{"compound": "FMnSe", "space_group": "P3m1, No. 156", "system": "+1.5% shear deformation between [11-20] and [1-100]", "method": "HSE06", "calculated E_gap [eV]": 0.00}
{"compound": "Be2MgP2", "space_group": "P-3m1, No. 164", "method": "PBE0-1/3", "calculated E_gap [eV]": 2.45}
{"compound": "ordered In0.5Al0.5Sb", "space_group": "P-4m2, No. 115", "system": "pressurized to 3 GPa", "method": "M06-SX", "calculated E_gap [eV]": 1.48}
{"compound": "NbSe2", "space_group": "P42/mnm, No. 136", "system": "pressurized to 2.5 GPa", "method": "HSE06", "calculated E_gap [eV]": 0.00, "experiment": "NbSe2 (P63/mmc) at ambient pressure: band gap 0 eV (a metal, no gap)"}
{"compound": "HfO4W", "space_group": "Cmmm, No. 65", "method": "WC", "calculated E_gap [eV]": 0.00}
{"compound": "ordered In0.25Al0.75P0.5As0.5", "space_group": "Pmm2, No. 25", "system": "lattice fixed to that of GaAl3P2As2", "method": "r2SCAN", "calculated E_gap [eV]": 1.61}
{"compound": "Ti2RhNi", "space_group": "P4/mmm", "system": "on the lattice of Sc2RhNi", "method": "HSE06", "calculated E_gap [eV]": 0.00}
{"compound": "CSi", "space_group": "Imm2, No. 44", "method": "PBEsol", "remark": "doubtful: the gap is so narrow that the bands may be crossed or inverted", "calculated E_gap [eV]": 0.08, "experiment": "CSi (6H, P63mc): band gap 3.0 eV (indirect)"}
{"compound": "Sn2Pb3Si3", "space_group": "Cmm2", "method": "TM", "calculated E_gap [eV]": 0.00}
{"compound": "wurtzite GaP", "space_group": "P63mc, No. 186", "method": "DD-RSH-CAM", "calculated E_gap [eV]": 2.22, "experiment": "GaP (P63mc): band gap 2.19 eV (nanostructure, film, 10 K, photoluminescence excitation)"}
{"compound": "AsO8Sc2Ta", "space_group": "Cmmm, No. 65", "method": "HSE06", "calculated E_gap [eV]": 3.03}
{"compound": "NTi2", "space_group": "Pmmn, No. 59", "system": "lattice fixed to that of Mo2N", "method": "LDA", "calculated E_gap [eV]": 0.00}
{"compound": "Al2N3Sc", "space_group": "Immm, No. 71", "method": "HSE06", "calculated E_gap [eV]": 2.64}
{"compound": "Ga2O4Sr", "space_group": "P21/m, No. 11", "method": "r2SCAN", "calculated E_gap [eV]": 3.97, "experiment": "Ga2O4Sr (phase not stated): optical gap 4.7 eV (optical absorption)"}
{"compound": "HfSiZr", "space_group": "Ima2, No. 46", "method": "SCAN", "calculated E_gap [eV]": 0.00}
{"compound": "BaAl2S4", "space_group": "Cccm", "method": "DD-RSH-CAM", "calculated E_gap [eV]": 5.74, "experiment": "BaAl2S4 (cubic, Pa-3): band gap 4.1 eV"}